Calculated properties

DFT (PBE) run on Cs2Hg3I8 (Cm, No. 8) finished: V/N = 52.6 A^3/atom [experiment: volume 45.23 Å³/atom (294 K, diffraction)]
DFT (r2SCAN) run on BiSc4O4Br (Imma, No. 74) finished: V/N = 16.3 A^3/atom
DFT (r2SCAN) run on Fe2S3 (Imm2, No. 44) finished: V/N = 21.3 A^3/atom
r2SCAN+rVV10 run on Ac5SbSe4 (P63/mmc, No. 194) finished: V/N = 32.9 A^3/atom
DFT (PBE) run on CeMg2ZnIn3 (Fmm2, No. 42) finished: V/N = 23.9 A^3/atom
DFT (r2SCAN) run on Fe2MnGa (R-3m, No. 166) finished: V/N = 12.8 A^3/atom
r2SCAN+rVV10 run on Fe2TeO6 (Cm, No. 8) finished: V/N = 10.8 A^3/atom [experiment: Fe2TeO6 (P42/mnm): volume 10.71 Å³/atom (diffraction)]
r2SCAN0 run on LiHB2O4 (P1, No. 1) finished: V/N = 7.0 A^3/atom
r2SCAN+U run on NaMnO2 (I-42d, No. 122) finished: V/N = 12.0 A^3/atom [experiment: NaMnO2 (C2/m): volume 10.70 Å³/atom (diffraction)]
r2SCAN+rVV10 run on Rb2CoI4 (P21/m, No. 11) finished: V/N = 41.6 A^3/atom [experiment: volume 43.51 Å³/atom (diffraction)]
r2SCAN+rVV10 run on La2Rh2Cl (P-6m2) finished: V/N = 25.5 A^3/atom
DFT (r2SCAN) run on FePtCu (Imm2, No. 44) finished: V/N = 13.2 A^3/atom
DFT (r2SCAN) run on Fe8Sn (R-3, No. 148) finished: V/N = 12.6 A^3/atom
DFT (r2SCAN) run on KAgCl2F (P4/mmm, No. 123) finished: V/N = 22.2 A^3/atom
DFT (r2SCAN) run on Li3Ge2Si4N9 (Cm, No. 8) finished: V/N = 10.1 A^3/atom
DFT (PBE) run on Ta3Si (I-4), no spin finished: V/N = 17.0 A^3/atom